We ran r²SCAN on La4Ag2ZnAl in No. 166 and found that its resistivity–mean free path product along the worst axis is 19.5 ×10⁻¹⁶ Ω m² and its current spin polarization is -14 %.
We ran r²SCAN+rVV10 shifted to the HSE06 gap on GeS in No. 186 and found that its long-wavelength refractive index is 2.83, its high-frequency dielectric constant ε_∞ is 7.98, its n at 589 nm is 3.13, its long-wavelength birefringence is 0.168, its optical birefringence at 589 nm is 0.088 and its direct absorption onset at α = 1 μm⁻¹ is 2.49 eV. Experiment gives GeS (Pnma) a refractive index of 3.5 (single crystal, 298 K, zero-frequency limit, electronic part only) and an electronic permittivity of 14.8 (along c).
When MgRu2Sn in No. 225 is calculated with r²SCAN, the imaginary part of the dielectric constant due to interband transitions at 3 eV is 9.9 and the imaginary part of the dielectric constant due to interband transitions at 5 eV is 3.7.
We ran r²SCAN on La2Ag2Sn3 in Cmcm and found that its average QTAIM charge of La is 1.44 e, its average QTAIM charge of Ag is -0.41 e and its average QTAIM charge of Sn is -0.69 e.
We ran r²SCAN+U on KFe4(PO4)3 in No. 14 and found that its fully spin-polarised energy range at the top of the valence band is 0.31 eV and its CBM offset between the two spin channels is 0.17 eV.
We ran r²SCAN on Sc5RuGa4 in P4/mmm (remark: metallic, and in good metals electrons carry most of the heat) and found that its B/G is 2.11, its v_l is 5.29 km/s, its transverse speed of sound is 2.85 km/s, its average elastic wave velocity v_m is 3.18 km/s, its Debye temperature θ_D is 360 K and its minimum lattice thermal conductivity κ_min is 0.88 W/m·K.
We ran r²SCAN shifted to the HSE06 gap on RbLiV2O6 in No. 15 and found that its RI at 589 nm (15° from the c axis) is 1.84, its b-axis refractive index at 589 nm is 1.91 and its refractive index n at 35° from [100] (λ = 589 nm) is 1.96.
When Ba2LaAlTe5 in No. 36 is calculated with r²SCAN+rVV10, the principal EFG component V_zz at the La site is 0.92 ×10²¹ V/m², the asymmetry parameter of the electric field gradient at La is 0.57, the size of the La NMR quadrupolar coupling C_Q is 4.59 MHz, the position of the highest-frequency peak in the lanthanum NQR spectrum is 0.950 MHz, the principal EFG component V_zz at the Al site is -1.44 ×10²¹ V/m² and the asymmetry parameter of the electric field gradient at Al is 0.19.
We ran r²SCAN+rVV10 on TeSe2 in C2 and found that its C44 is 28.9 GPa, its C55 is 25.4 GPa, its C66 is 10.8 GPa, its C15 is 6.9 GPa, its C25 is -8.4 GPa and its C35 is 2.8 GPa.
We ran r²SCAN+U on Ba4MgPu3O12 in No. 12 and found that its total magnetic moment per atom is 0.2 μ_B/atom.
We ran r²SCAN on SrCuInS3 in No. 11 and found that its C44 is 28.4 GPa, its C55 is 32.2 GPa, its C66 is 36.0 GPa, its C15 is -3.4 GPa, its C25 is 0.9 GPa and its C35 is 3.7 GPa.
We ran r²SCAN on BaSeO4 in No. 88 and found that its atomic volume is 16 Å³/atom. When BaSeO4 (Pnma) is measured, the volume is 15.65 Å³/atom (diffraction).